DFT results

A two-dimensional crystal of ordered W0.5Mo0.5S2 was studied in DFT-PBEsol, where its electron affinity equals 4.19 eV. Within PET-OMat-S (machine-learned potential), zircon-type HfO4Si (+1.12% shear deformation between [100] and [001]) is found to have a lowest q = 0 optical phonon frequency ν_opt (minus sign if imaginary) of 144.7 cm^-1. zinc-blende SeZn (#216) was studied in DFT-PBE, where its average electron effective mass equals 0.09 m₀. When it is measured, the electron mass is 0.13 m_e. ordered AlAs0.75Sb0.25 (#8) ((010) plane strained biaxially by +1.5%) was studied in SevenNet-0+D3(BJ) (machine-learned potential), where its atomic volume equals 24.5 Å^3/atom. Within DFT-PBE, CNbTa (#156) (P3m1 ordering, 40% unlike pairs) is found to have a D(E) averaged from about 0.4 eV below to about 0.4 eV above EF of 0.377 states/eV per atom. Y2O3 (Pccn) was studied in SevenNet-l3i5 (machine-learned potential), where its atomic volume equals 15.1 Å^3/atom. In experiments on Y2O3 (Ia-3), the volume is 14.81 Å³/atom (diffraction). A sheet of Cr2PbGeI2 (+1.5% biaxial strain in its plane) was studied in DFT-PBEsol (remark: doubtful), where its workfunction equals 4.58 eV. Within mBJ, GaN (#194) (under 1.5 GPa pressure) is found to have an average electron effective mass of 0.25 m₀. Experiment gives GaN (P63mc) at ambient pressure an electron mass of 0.2 m_e. Bi2Se (#164) ((10-10) plane strained biaxially by +1%) was studied in revPBE, where its computed band-gap energy equals 0.00 eV. ordered In0.5Ga0.25Al0.25P (#160) (under 1 GPa pressure) was studied in r2SCAN+D3(BJ), where its computed direct band gap equals 1.343 eV. A two-dimensional crystal of GeO was studied in HSEsol, where its electron affinity equals 3.15 eV. O8PbSi2Sn (#47) (lattice parameters set to SnGeSi2O8 values) was studied in DFT (LDA), where its computed direct band gap equals 2.274 eV. GeSr2 (#194) was studied in SevenNet-0 (machine-learned potential), where its lowest q = 0 optical phonon frequency ν_opt (minus sign if imaginary) equals 14.18 cm^-1. GaO3Sc (#194) ((11-20) plane strained biaxially by -1.2%) was studied in DFT (LDA), where its atomic volume equals 10.6 Å^3/atom. ZrMo3Fe3Si6 (Cmm2) was studied in DFT-r2SCAN (remark: not the ground state), where its computed band-gap energy equals 0.00 eV. CrKO3Y (#44) was studied in BLYP (remark: not the ground state), where its D(E) averaged from about 0.2 eV below to about 0.2 eV above EF equals 0.407 states/eV per atom, its near-EF spin polarization equals 74.05 % and its largest local spin magnetic moment μ_spin equals 2.751 μB. Within DFT-PBEsol, HgZn7Te8 (Pm) is found to have an atomic volume of 28.7 Å^3/atom. Within DFT-r2SCAN, CaSrHf2O6 (Amm2) is found to have a ρ_calc of 7.246 g/cm³, a mean nearest-neighbour distance of 2.146 angstrom, an a of 4.101 angstrom, a lattice parameter b of 8.010 angstrom, a unit-cell edge length c of 8.102 angstrom and an average Sr-site bond length (6 nearest neighbors) of 2.666 angstrom. K2S3 (Cmc21) was studied in DFT-PBEsol, where its atomic volume equals 26.1 Å^3/atom. As measured, K2S3 (Cmc21) has a volume of 27.08 Å³/atom (diffraction). Within DFT-PBEsol, ordered Ge0.25Si0.75 (#42) (lattice parameters set to SnSi3 values) is found to have a mean nearest-neighbour distance of 2.454 angstrom and an average Ge-site bond length (4 nearest neighbors) of 2.506 angstrom. Within HSE06@PBE, KNbO3 (R-3) is found to have a computed band-gap energy of 6.01 eV. Within DFT-PBEsol, Al2LaO6Y (#155) ((0001) plane strained biaxially by +2.4%) is found to have an atomic volume of 10.8 Å^3/atom. C5Ti4W (#166) was studied in DFT-PBE, where its ΔEf equals -0.74 eV atom⁻¹. Within WC+SOC, Ag4CaCdLa2 (#123) is found to have a D(E) averaged from about 0.2 eV below to about 0.2 eV above EF of 0.798 states/eV per atom. Within DFT-PBEsol, delta-NNb (remark: without LO-TO splitting) is found to have a highest optical phonon frequency at Γ of 404 cm^-1. Within RPBE, B1 CHf ((001) plane strained biaxially by +2%) is found to have an atomic volume of 13.2 Å^3/atom. Within SevenNet-l3i5 (machine-learned potential), ordered AlTa0.5Nb0.5O4 (#82) is found to have a bulk elastic modulus of 221 GPa. Within PET-OMat-S (machine-learned potential), As3CsHg4 (#123) is found to have a bulk elastic modulus of 22 GPa. ordered Ta0.2Nb0.8N (#8) (uniaxial strain ∥ [001]: -2%) was studied in DFT-r2SCAN, where its atomic volume equals 10.7 Å^3/atom. Al3CuGaMgO8 (#160) was studied in MACE-MPA-0 (machine-learned potential) (remark: without LO-TO splitting), where its highest optical phonon frequency at Γ equals 704 cm^-1. Within SevenNet-l3i5 (machine-learned potential), CoPb4Y2Zn4 (#25) is found to have a ΔEf of -0.18 eV atom⁻¹. Within DFT-PBE, Ru7Si4 (#187) (lattice parameters set to Ni7Si4 values) is found to have a computed band-gap energy of 0.00 eV.